Within PBE0@PBE, BaCaYNbO6 in F-43m, cubic is found to have a calculated smallest direct gap of 5.546 eV.
A 2D sheet of ordered Hf0.5Zr0.5Se2 (biaxial in-plane strain ε = +2%) was studied in PBE, where its energy relative to the unstrained cell equals 7.728 meV/atom and its mean in-plane stress, positive in tension equals 1.465 N/m.
Within PBEsol, FePtNi6 in Pmm2 (-1% biaxial strain in the (010) plane) is found to have a calculated band gap of 0.00 eV.
ordered Ga0.75Al0.25As in Amm2, orthorhombic was studied in PBE, where its lowest optical phonon at the zone centre (negative if imaginary) equals 58.42 cm⁻¹.
Ru3Ir in Pmm2, orthorhombic ((001) plane strained biaxially by +3%) was studied in PBE, where its longest distance from Ir to its first shell of neighbours equals 2.810 Å and its strain normal to the (001) plane equals -1.743 %.
Within PBE, Ga-I (+1% (100) biaxial strain, out-of-plane dimension fixed) (remark: doubtful: the k-mesh, or the interpolation on it, may be too coarse) is found to have an energy relative to the unstrained cell of 1.572 meV/atom and a mean in-plane stress, positive in tension of 1.155 GPa.
Within LDA, CsPbI2Br in P4/mmm, tetragonal (under 1 GPa pressure) is found to have a volume of 42.1 Å³/atom. Measurements on CsPbI2Br (P21/m) at ambient pressure find a volume of 48.16 Å³/atom (295 K, diffraction).
Within LDA, MoB in I41/amd (+2% uniaxial strain along [110]) is found to have a calculated band gap of 0.00 eV. In the lab, unstrained MoB (α, I41/amd) shows a band gap of 0 eV (metallic, no gap).
Within PBE, AuAlTe2 in R-3m, rhombohedral is found to have a density of states within about 0.2 eV of the Fermi level of 0.450 states/eV per atom and a mean Fermi velocity of 7.066 10⁵ m/s.
Within PBE, CaRuO2S in P4/mmm, tetragonal is found to have a formation energy of -1.29 eV/atom.
PtNi3Si4 in P21 (+1.5% uniaxial strain along [001]) was studied in PBE (remark: doubtful), where its energy relative to the unstrained cell equals 1.053 meV/atom.
Zr2Ag in I4/mmm, tetragonal was studied in r²SCAN, where its density of states within about 0.2 eV of the Fermi level equals 0.529 states/eV per atom and its mean Fermi velocity equals 4.398 10⁵ m/s.
Within RPBE, ordered RuGe0.5Si0.5 in Fm-3m, cubic is found to have a density of states within about 0.2 eV of the Fermi level of 0.186 states/eV per atom and a mean Fermi velocity of 8.419 10⁵ m/s.
Within GLLB-SC, ordered Ge0.5Si0.5O2 in Cmmm, orthorhombic (under 4 GPa pressure) is found to have a hole mass (harmonic mean over directions) of 1.211 m_e.
Within PBEsol, Ta2VNb3C6 in C2/m, monoclinic (+2.25% (100) biaxial strain, out-of-plane dimension fixed) is found to have a density of states within about 0.4 eV of the Fermi level of 0.415 states/eV per atom, an energy relative to the unstrained cell of 26.50 meV/atom and a mean in-plane stress, positive in tension of 16.79 GPa.
Rb2TeO3 in C2/m (-2% biaxial strain in the (010) plane) was studied in PBEsol, where its volume equals 22.5 Å³/atom. Measurements on unstrained Rb2TeO3 (C2/m) find a volume of 22.73 Å³/atom (diffraction).
CaC2-II in C2/c, monoclinic was studied in PET-OMAD-S+D3(BJ) (machine-learned potential), where its volume equals 15.1 Å³/atom. Experimentally, CaC2 (P-1) has a volume of 16.32 Å³/atom (diffraction).
Within PBEsol, a 2D sheet of MoSSe (remark: doubtful) is found to have an ionization energy of 6.05 eV.
Ba2HfTiO6 in Fm-3m was studied in PBEsol, where its formation energy equals -3.35 eV/atom.
Within PET-OMAD-S+D3(BJ) (machine-learned potential), ordered Al0.25In0.75N in Cm, monoclinic ((010) plane strained biaxially by -1.5%) is found to have an energy relative to the unstrained cell of 5.001 meV/atom and a mean in-plane stress, positive in tension of -3.754 GPa.
Within PBEsol, HfZrSiGeO8 in I-4m2, tetragonal is found to have a lattice constant a of 6.632 Å, a lattice constant c of 6.102 Å, a density of 6.167 g/cm³ and a mean distance to the nearest neighbour of 1.758 Å.
sulvanite Cu3NbTe4 was studied in PBEsol, where its volume equals 25.2 Å³/atom.
Within PBE+U, InCr2VO8 in C2/m, monoclinic is found to have a largest spin moment on one atom of 1.780 μB.
Within PBEsol, Co6PdGaN2 in P4/mmm, tetragonal is found to have a formation energy of -0.17 eV/atom.
NbWTe4 in P-6m2, hexagonal ((0001) plane strained biaxially by +1%) was studied in rev-vdW-DF2, where its strain normal to the (0001) plane equals -0.698 %.
Within PBEsol, Y2ScInN4 in R3m, rhombohedral ((0001) plane strained biaxially by -3%) (remark: doubtful) is found to have a static dielectric constant of 50.6.
brookite TiO2 in Pbca was studied in HSEsol, where its calculated smallest direct gap equals 3.748 eV. As measured, TiO2 (Pbca) has a band gap of 3.2 eV (brookite, direct).
GaAlO3 in Cm, monoclinic (+4.5% [100] uniaxial strain) was studied in GLLB-SC, where its mean electron effective mass equals 0.36 m_e.
Heusler LiAg2Sn was studied in BLYP, where its density of states within about 0.2 eV of the Fermi level equals 0.262 states/eV per atom, its mean Fermi velocity equals 10.26 10⁵ m/s, its shear modulus (Hill average) equals 14.22 GPa, its Young's modulus (Hill average) equals 39.15 GPa, its elastic constant C11 equals 57.60 GPa and its elastic constant C12 equals 50.44 GPa.
Within HSE06@PBE, ordered CdSe0.5Te0.5 in Pmn2_1, orthorhombic is found to have a calculated smallest direct gap of 1.034 eV.
HfTa2 in Fd-3m was studied in PBEsol, where its density of states within about 0.2 eV of the Fermi level equals 2.132 states/eV per atom.
CuCl in I41/amd was studied in MACE-MPA-0 (machine-learned potential), where its volume equals 25.1 Å³/atom. As measured, CuCl (P63mc) has a volume of 21.25 Å³/atom (diffraction).